First-principles data

rock-salt lanthanum arsenide by DFT-LDA (remark: without LO-TO splitting) → highest zone-center phonon frequency 133 cm⁻¹
TiReS2Se2 (space group Pm), (001) plane strained biaxially by +2% by PBE+D3(BJ) → density of states within about 0.4 eV of the Fermi level 0.513 states/eV per atom, energy relative to the unstrained cell 6.486 meV/atom, mean in-plane stress, positive in tension 2.875 GPa
L12 Ni3Ge (space group Pm-3m), 4 GPa by AM05 → lowest optical phonon at the zone centre (negative if imaginary) 216.9 cm⁻¹
TaSiC2 (space group P-4m2) by DFT (PBE) → density of states within about 0.2 eV of the Fermi level 0.526 states/eV per atom, mean Fermi velocity 4.043 10⁵ m/s, Drude plasma energy (mean over directions) 4.604 eV, Drude plasma energy (in the basal plane) 4.972 eV, Drude plasma energy (along c) 3.762 eV, resistivity times mean free path, ρλ (mean over directions) 10.74 10⁻¹⁶ Ω m²
L12 AgPt3 (space group Pm-3m), -4.5% uniaxial deformation along [001] by r2SCAN meta-GGA → volume 15.6 Å³ per atom [expt.: unstrained AgPt3 (Pm-3m): volume 14.83 Å³/atom (diffraction)]
NiAuCu2In2 (space group P3m1) by DFT (PBEsol) → volume 15.1 Å³ per atom
SrFePO5 (space group C2) by PBE+U → largest spin moment on one atom 4.150 μB
MoReSe4 (space group P-6m2) by DFT-LDA → density of states within about 0.2 eV of the Fermi level 0.621 states/eV per atom, largest spin moment on one atom 0.000 μB
Fe2PtNi5 (space group Pmm2), under uniaxial strain of +3% in the [001] direction, other dimensions fixed by DFT (PBEsol) → net magnetic moment 1.17 μB per atom
delta-MoN (space group P63mc), +1% biaxial strain in the (0001) plane by DFT-LDA → density of states within about 0.4 eV of the Fermi level 0.389 states/eV per atom, energy relative to the unstrained cell 3.720 meV/atom, mean in-plane stress, positive in tension 6.386 GPa
rutile MnF2 (space group P42/mnm) by PBE+U → largest spin moment on one atom 4.682 μB [expt.: ordered moment 5 μB (rutile, for Mn)]
strontium stannate (space group Imma), (001) plane strained biaxially by -4.5% by DFT (PBEsol) (remark: without LO-TO splitting) → highest zone-center phonon frequency 793 cm⁻¹
Li2PdH4 (space group I4/mmm), (001) plane strained biaxially by +3% by DFT (PBEsol) → energy relative to the unstrained cell 4.032 meV/atom, mean in-plane stress, positive in tension 2.544 GPa
Ca2HfZrO6 (space group Fm-3m) by DFT (PBEsol) → lattice constant a 8.174 Å, density 5.423 g/cm³, mean distance to the nearest neighbour 2.212 Å
SiSbAsO7 (space group P6_3), 10 GPa by rev-vdW-DF2 → mean electron effective mass 0.45 electron masses
Zr2CN (space group P4/mmm), constrained to the Nb2CN lattice by DFT (PBEsol) → mean distance to the nearest neighbour 2.205 Å, mean distance from the Zr site to its 6 nearest neighbours 2.206 Å
GeSiN2O (space group Cm), (001) biaxial strain, ε∥ = +3%, ε⊥ = 0 by PET-OMat-S (machine-learned potential) → energy relative to the unstrained cell 21.13 meV/atom, mean in-plane stress, positive in tension 8.690 GPa
Sr2RuO2S2 (space group I4/mmm), -0.75% biaxial strain in the (110) plane by WC → net magnetic moment 0.26 μB per atom
tetragonal strontium zirconate (space group I4/mcm) by DFT (PBEsol) → mean electron effective mass 0.68 electron masses
ZrCu2Au (space group Fm-3m) by DFT (PBE) → density of states within about 0.2 eV of the Fermi level 0.599 states/eV per atom, mean Fermi velocity 4.537 10⁵ m/s, shear modulus (Hill average) 40.92 GPa, Young's modulus (Hill average) 112.0 GPa, elastic constant C11 159.7 GPa, elastic constant C12 132.4 GPa
IrPd2NiSi2 (space group P3m1) by PET-OMat-S (machine-learned potential) → bulk modulus 150 GPa
zirconium nitride (space group P6_3/mmc) by r2SCAN meta-GGA → density of states within about 0.2 eV of the Fermi level 0.296 states/eV per atom, mean Fermi velocity 6.317 10⁵ m/s
Ti6Ni7Ga16 (space group Fm-3m), at 6 GPa by DFT (PBEsol) → lattice constant a 11.54 Å, density 7.829 g/cm³, mean distance to the nearest neighbour 2.428 Å, shortest distance from Ni to its first shell of neighbours 2.367 Å, longest distance from Ni to its first shell of neighbours 2.527 Å, change in volume -4.206 %
ordered WSe1.5Te0.5, two-dimensional crystal, under an in-plane biaxial strain of +1% by r2SCAN+rVV10 (remark: doubtful) → ionization potential 5.46 eV
PbSn2O3 (space group P2_1/m) by DFT (PBE) → volume 20.6 Å³ per atom
BiVC2 (space group P6_3mc), (0001) biaxial strain, ε∥ = +2.4%, ε⊥ = 0 by DFT-LDA → energy relative to the unstrained cell 18.57 meV/atom, mean in-plane stress, positive in tension 7.109 GPa
ordered AlP0.5Sb0.5 (space group R3m) by PET-MAD-S 1.6 (machine-learned potential) → lowest optical phonon at the zone centre (negative if imaginary) 75.66 cm⁻¹
HfTiCr2N4 (space group P2/m) by MACE-MPA-0 (machine-learned potential) → formation energy -1.07 eV per atom
GaBNP (space group P3m1), 15 GPa by DFT (PBEsol) → lowest optical phonon at the zone centre (negative if imaginary) 144.2 cm⁻¹
GeSi2O6 (space group C222), (100) plane strained biaxially by +2.4% by DFT (PBEsol) → mean electron effective mass 0.53 electron masses
TiPtSi (space group Pnma), (010) plane strained biaxially by -1% by DFT (PBEsol) → lowest optical phonon at the zone centre (negative if imaginary) 78.22 cm⁻¹
ordered Hf0.5Zr0.5N (space group P4/mmm) by DFT (PBE) → elastic constant C13 105.9 GPa, elastic constant C33 570.4 GPa, elastic constant C44 120.2 GPa, Drude plasma energy (mean over directions) 8.896 eV, Drude plasma energy (in the basal plane) 8.899 eV, Drude plasma energy (along c) 8.892 eV